Simulation summary

compound  symmetry  system  lab value  functional  volume [Å^3/atom]
tetragonal TaVC2  I4_1/amd, No. 141  +2% uniaxial strain along [100]  -  PET-OMat-S (machine-learned potential)  10.4
tetragonal Al8NiCo2Fe  P4/mmm, No. 123  at 4 GPa  -  EAM (force field)  16.3
Al3V3N8  P-6  -  -  DFT (PBEsol)  12.4
rutile (titanium dioxide)  -  at 4.5 GPa  TiO2 (P42/mnm) at ambient pressure: volume 10.41 Å³/atom (diffraction)  rigid-ion Morse (force field)  10.3